We ran RPBE on silver bifluoride (AgHF2) (space group R-3m) and found that its formation energy is -1.38 eV per atom.

When Ca2TiPbO6 (space group Fm-3m) is calculated with SCAN, the volume is 13.1 Å³ per atom.

When ordered Cd0.5Hg0.5Se0.5Te0.5 (space group P3m1) is calculated with PET-OMat-S (machine-learned potential), the bulk modulus is 37 GPa.

We ran PBEsol on Co2NiAgAl4 (space group Pmmm) (-1% strain applied along the [100] axis) and found that its density of states within about 0.2 eV of the Fermi level is 0.438 states/eV per atom, its spin polarisation near the Fermi level is 6.14 %, its largest spin moment on one atom is 0.461 μB, its energy relative to the unstrained cell is 0.526 meV/atom and its uniaxial stress, positive in tension is -1.192 GPa.

When SrMgSe2 (space group R-3m) is calculated with LDA (remark: doubtful: it includes the strain energy of another functional's geometry), the formation energy is -1.66 eV per atom.

We ran SCAN on Li4TeSeO8 (space group Amm2) (-3% isotropic strain within the (001) plane) (remark: doubtful) and found that its hole mass (harmonic mean over directions) is 2.122 m_e.

We ran PBEsol on FeNi3B4 (space group Pm) and found that its formation energy is -0.36 eV per atom.

When barium selenide (BaSe) (space group Fm-3m) (lattice parameters set to BaTe values) is calculated with r2SCAN, the computed smallest direct gap is 2.820 eV. Experimentally, unstrained BaSe (NaCl type, Fm-3m) has a smallest direct gap of 3.66 eV (single crystal, 2 K, direct gap at X point).

We ran PBEsol on Ge2SiC (space group Cm) and found that its volume is 16.0 Å³ per atom.

We ran PBE+D3(BJ) on berndtite (tin disulfide) (space group P-3m1) (+2% axial strain along [1-100] at fixed cross-section) and found that its lowest optical phonon at the zone centre (negative if imaginary) is 189.8 cm⁻¹.

When Cd5HgS2Se4 (space group P3m1) is calculated with r²SCAN+D3(BJ), the electron effective mass is 0.08 electron masses.

We ran PBEsol on wurtzite magnesium oxide (-0.8% strain applied along the [11-20] axis) and found that its energy relative to the unstrained cell is 0.251 meV/atom and its uniaxial stress, positive in tension is -0.831 GPa.

We ran PBEsol on SrPd2As2 (space group I4/mmm) (remark: doubtful: it includes the strain energy of another functional's geometry) and found that its formation energy is -0.77 eV per atom.

When Ti4VCN4 (space group R3m) (-0.5% strain applied along the [0001] axis) is calculated with PBE, the mean transverse strain is 0.124 %.

When B2 MgSc (space group Pm-3m) (+1% uniaxial strain along [110]) is calculated with PBEsol, the lowest optical phonon at the zone centre (negative if imaginary) is 261.6 cm⁻¹.

We ran GFN1-xTB (tight binding) on Ge3C5 (space group P-43m) and found that its volume is 10.4 Å³ per atom.

We ran vdW-DF-cx on IrRhCo2 (space group P3m1) and found that its mean Fermi velocity is 3.506 10⁵ m/s, its spin polarisation near the Fermi level is 3.88 % and its largest spin moment on one atom is 1.639 μB.

We ran PBEsol on Ba3ZrTi2O9 (space group P4/mmm) and found that its formation energy is -3.30 eV per atom.

When Y9Sc2InN12 (space group C2/m) (+3% axial strain along [001] at fixed cross-section) is calculated with PBE, the hole mass (harmonic mean over directions) is 0.434 m_e, the energy relative to the unstrained cell is 12.38 meV/atom and the uniaxial stress, positive in tension is 9.435 GPa.

When PbSrTa2O6 (space group P4/mmm) is calculated with r2SCAN, the volume is 13.2 Å³ per atom.

When 4H-silicon carbide is calculated with HSE06, the computed band gap is 3.14 eV. Experimentally, it has a band gap of 3.26 eV (4H polytype).

We ran PBEsol on a two-dimensional (2D) nanosheet of GeSb2S4 (biaxially strained in plane by -0.5%) (remark: doubtful: the gap is so narrow that the bands may be crossed or inverted) and found that its computed band gap is 0.12 eV.

We ran PBEsol on a two-dimensional (2D) nanosheet of ordered In0.5Ga0.5S (lattice parameters set to InGaSe2 values) (remark: doubtful) and found that its electron affinity is 4.85 eV.

We ran rev-vdW-DF2 on ordered TiS1.5Se0.5 (space group P3m1) and found that its formation energy is -1.39 eV per atom.

When ordered Zr0.75Hf0.25O2 (space group P4/mmm) is calculated with SevenNet-l3i5 (machine-learned potential), the formation energy is -3.32 eV per atom.

When Cu2InAlO4 (space group P2/m) is calculated with PBE, the electron effective mass is 0.55 electron masses.

We ran RPBE on hexagonal Na3Sb (space group P63/mmc) (+1.6% biaxial strain in the (0001) plane) and found that its computed smallest direct gap is 0.341 eV. As measured, Na3Sb (hexagonal, Na3As type, P63/mmc) has a band gap of 1.1 eV (n-type).

When TaZrCN (space group Pmm2) (at 4 GPa) is calculated with MACE-MPA-0 (machine-learned potential), the volume is 11.8 Å³ per atom.

We ran PBEsol on WMoC2 (space group R-3m) (on the lattice of TaMoC2) and found that its mean distance to the nearest neighbour is 2.190 Å and its mean distance from the W site to its 6 nearest neighbours is 2.185 Å.

We ran HSE06@PBE on B-Ta2O5 (space group C2/c) and found that its computed smallest direct gap is 5.213 eV. In experiments on Ta2O5 (Amm2), the band gap is 4.0 eV (powder, diffuse reflectance).

When Mg2PbSi (space group P63/mmc) is calculated with PBEsol (remark: without LO-TO splitting), the highest zone-center phonon is 232 cm⁻¹.

When GdLaNi4 (space group F-43m) (lattice parameters set to GdLaPt4 values) is calculated with PBEsol, the magnetic moment is 1.17 μB per atom.